Simulation summary

[PBEsol+D3(BJ)] triclinic C30H12O4 in P-1, P = 2 GPa: computed minimum vertical band gap = 1.356 eV [expt.: C30H12O4 (P-1): optical gap 2.2 eV (film, UV-vis absorption onset)]
[HSE06@PBE] monoclinic TeBr in C2/m, under +1.12% shear between [010] and [100]: computed minimum vertical band gap = 1.548 eV
[PBEsol] InSe, freestanding sheet, ε = +1.6% along the shortest lattice translation, zero transverse strain: computed minimum vertical band gap = 1.585 eV
[RS-DDH] BeHgZn2S3Se in Cm: computed minimum vertical band gap = 2.280 eV
[DD-RSH-CAM] rhombohedral V2Ba3O8 in R-3m: computed minimum vertical band gap = 7.253 eV, median energy of optical transitions = 11.35 eV [expt.: optical gap 4.0 eV (rhombohedral, fundamental absorption boundary, optical absorption)]
[r2SCAN+D4] 15R-SiC in R3m, +1.5% shear strain between [11-20] and [1-100]: computed minimum vertical band gap = 3.661 eV [expt.: unstrained SiC (3C, F-43m): smallest direct gap 6.0 eV (298 K)]
[HSE06+D3] cubic Xe in Fm-3m, P = 2 GPa: computed minimum vertical band gap = 7.532 eV, harmonic mean of the directional hole effective masses = 1.000 m_0 [expt.: Xe (solid, Fm-3m) at ambient pressure: band gap 9.33 eV]
[DD-PBE0] BiN2F5 in Immm, on the lattice of SbN2F5: computed minimum vertical band gap = 7.991 eV
[HSEsol] cubic ZnPb3Te4 in P-43m: computed minimum vertical band gap = 1.244 eV, median energy of optical transitions = 3.741 eV
[HSE06] CdAuF5 in P-1, -2.25% biaxial strain in the (001) plane, other dimensions held: computed minimum vertical band gap = 4.529 eV, harmonic mean of the directional hole effective masses = 1.882 m_0
[LDA] trigonal AgLi2F3 in P-3m1, P = 1.5 GPa: computed minimum vertical band gap = 2.207 eV
[HISS+SOC] trigonal Zr5SSe9 in P3m1: computed minimum vertical band gap = 1.861 eV
[HSE06] monoclinic Sn2SeSO10 in C2, P = 3 GPa: computed minimum vertical band gap = 4.474 eV
[B1WC] Na2BePbP2 in P3m1, -2% biaxial strain in the (0001) plane: computed minimum vertical band gap = 1.163 eV, strain energy per atom = 8.244 meV per atom, ⟨σ_∥⟩ (tension positive) = -3.017 GPa
[HSE06] monoclinic GaMgSiN3 in Cc: computed minimum vertical band gap = 5.071 eV, median energy of optical transitions = 10.16 eV
[PBEsol] triclinic Sr10N4SeS3 in P1: computed minimum vertical band gap = 0.869 eV
[r2SCANh] cubic CaSiO3 perovskite in Pm-3m, -0.75% biaxial strain in the (001) plane: computed minimum vertical band gap = 7.069 eV, strain energy per atom = 1.565 meV per atom, ⟨σ_∥⟩ (tension positive) = -3.318 GPa
[DD-RSH-CAM] triclinic C6H2B2Cl2O4 in P-1, P = 2 GPa: computed minimum vertical band gap = 6.141 eV
[B3LYP] triclinic AsPTe2S4 in P1: computed minimum vertical band gap = 2.018 eV
[HSE06] tetragonal Sc2Sr2O5 in P4/mmm, [100] axis strained uniaxially by -2%: computed minimum vertical band gap = 3.535 eV, strain energy per atom = 0.208 meV per atom, tension-positive uniaxial stress = -0.256 GPa
[HSE06] trigonal Al4In2P3Sb3 in P3m1: computed minimum vertical band gap = 0.266 eV
[B3LYP] triclinic HgZnCd4Te6 in P1: computed minimum vertical band gap = 1.544 eV
[HSE06] Ca2AuO2I in R-3m: computed minimum vertical band gap = 3.843 eV, median energy of optical transitions = 7.890 eV
[PBE0] rhombohedral InHgN3O6 in R3: computed minimum vertical band gap = 3.722 eV